DFT results

crystal  symmetry  system  observed  functional  remark  result
Al1 O4 W1  C2/m  O monovacancy, Wyckoff position 8j (0.15, 0.25, 0.3), chemical potential limit giving the lowest defect formation energy  -  r2SCAN with HSE06 band edges  further charges may be stable  defect formation energy at mid-gap 1.60 eV
GaSeS (62.5% S)  P63/mmc  chemically disordered alloy  -  HSE06 hybrid DFT  -  computed band gap with SOC 2.18 eV; computed smallest direct gap 2.41 eV; computed bowing constant of the band gap 0.00 eV
chalcopyrite MgSiP2(101) slab  -  terminated by half a layer of P, with Mg beneath, from the bulk band edges  -  HSE06 hybrid DFT  -  ionization potential (IP) 5.33 eV
Ag1 K2 S4 Sb1  Pnn2  K monovacancy, 2b lattice site, (x, y, z) = (0, 0.5, 0.34), growth limit where this defect forms most easily  -  r2SCAN+rVV10 with HSE06 band edges  further charges may be stable  defect formation energy at the valence band maximum (q = 0) 1.14 eV; defect formation energy at the valence band maximum (q = -1) 1.39 eV
monoclinic Ga2O3  -  Ca on the Ga site neighboring Zn on the Ga site  -  HSE06 hybrid DFT  -  binding energy E_b for Fermi energy at mid-gap (energy released on pairing) -0.40 eV; binding energy E_b for Fermi energy at the conduction band edge (energy released on pairing) -0.40 eV; binding energy E_b for neutral defects (energy released on pairing) 0.39 eV
CeMg2Si2-type BaPd2As2(101) slab  -  terminated by half a layer of Pd, with As beneath  -  r2SCAN meta-GGA  -  workfunction 3.81 eV
S1 Sc2 Si1(110) slab  Cmcm  Sc-terminated, with S, Sc and Si beneath  -  r2SCAN meta-GGA  -  E_surf 1.56 J/m^2
CH3NH3AsO2·H2O(101) slab  P21  terminated by 2 H, with O beneath  -  r2SCAN+rVV10  -  E_surf 0.26 J/m^2
Bi14 Br16 Pd1  P-1  -  volume 35.04 Å³/atom (diffraction)  r2SCAN+rVV10  -  atomic volume 34.5 Å³/atom
Fe2TiSi  Fm-3m  (110) surface, ending in Fe2TiSi over Fe2TiSi  -  r2SCAN meta-GGA  -  computed energy gap at the surface 0.00 eV
SiC  -  B migration by the interstitial mechanism, 3C, charge +1  -  RPA+ on r2SCAN's orbitals  The lowest form's or the saddle's largest moves, in the smaller cell and then in HSE06, add up to over 0.8 Å, so HSE06's value is less sure; this method missed its lab check  3D migration barrier 1.01 eV
MgSn2O5  Cmcm  O vacancy, site 8f at 0 0.05 0.12, in the growth that favours it most  -  r2SCAN with HSE06 band edges  further charges may be stable  defect formation energy at the valence band maximum (q = +2) -3.73 eV; defect formation energy at the valence band maximum (q = +1) -1.34 eV; defect formation energy at the valence band maximum (q = 0) 1.22 eV
Bi2S0.312Se2.688  Pnma  chemically disordered alloy  -  HSE06 hybrid DFT  -  computed electronic band gap 1.62 eV
P1 Rh1 Se1  P213  Rh monovacancy, in the growth limit that most favours this defect  -  r2SCAN with HSE06 band edges  further charges may be stable  defect formation energy at the valence band maximum (q = +3) 1.60 eV; defect formation energy at the valence band maximum (q = +2) 1.87 eV; defect formation energy at the valence band maximum (q = +1) 2.29 eV; defect formation energy at the valence band maximum (q = 0) 2.87 eV; defect formation energy at the valence band maximum (q = -1) 3.85 eV; defect formation energy at the valence band maximum (q = -2) 4.96 eV
Au2 F19 Sb3 Xe2(11-1) slab  P-1  F-terminated, with F and F beneath, from the bulk band edges  -  r2SCAN+rVV10  -  electron affinity (EA) 7.36 eV
CaWF5  C2/c  (10-2) surface, ending in F over CaWF3, from the bulk band edges  -  r2SCAN+U  -  electron affinity (EA) 1.57 eV
Ba2Sn0.222Zr0.778O4  I4/mmm  random alloy  -  r2SCAN meta-GGA  -  mixing enthalpy ΔH_mix -2.4 meV/atom; Ω (regular solution model) -0.097 eV per shared site; ρ 6.15 g cm⁻³; relative volume of mixing ΔV_mix/V_Vegard -0.1 %
As3 Be2 P1 Si2  C2  Al on the Si site, in the growth limit that most favours this defect  -  r2SCAN with HSE06 band edges  -  defect formation energy at the valence band maximum (q = 0) 0.88 eV; defect formation energy at the valence band maximum (q = -1) 0.93 eV
Tl2MnF5·H2O(010) slab  Cmcm  terminated by 2 F, with 2 Tl beneath, from the bulk band edges  -  r2SCAN+U+rVV10  -  electron affinity (EA) 4.18 eV
Al1 O4 Ta1  I41md  O monovacancy, crystallographic site 8b, atomic coordinates (0, 0.2, 0.25)  -  HSE06 hybrid DFT  further charges may be stable  charge-state transition level (2+/1+) referenced to the VBM 3.41 eV; charge-state transition level (2+/1+) under the CBM 0.87 eV; charge-state transition level (1+/0) referenced to the VBM 3.99 eV; charge-state transition level (1+/0) under the CBM 0.29 eV
Ca1 S4 Sc2  Pnma  Tb on the Ca site  -  HSE06 hybrid DFT  4f levels left out  charge-state transition level (1+/0) referenced to the VBM 2.24 eV; charge-state transition level (1+/0) under the CBM 0.03 eV
elpasolite Cs2LiLuCl6(110) slab  -  terminated by half a layer of Cl, with Cs2LiLuCl2 beneath, from the bulk band edges  -  HSE06 hybrid DFT  -  electron affinity (EA) 1.79 eV
Ge1 Li2 O3(110) slab  Cmc21  LiO-terminated, with LiGeO beneath, from the bulk band edges  -  r2SCAN meta-GGA  -  electron affinity (EA) 2.22 eV
Rb6InP3S14  C2/c  P vacancy, site 4e at 0 0.94 0.25  -  r2SCAN+rVV10 with HSE06 band edges  further charges may be stable  unpaired electron count at charge +1 0.00; unpaired electron count at charge 0 1; unpaired electron count at charge -1 0.00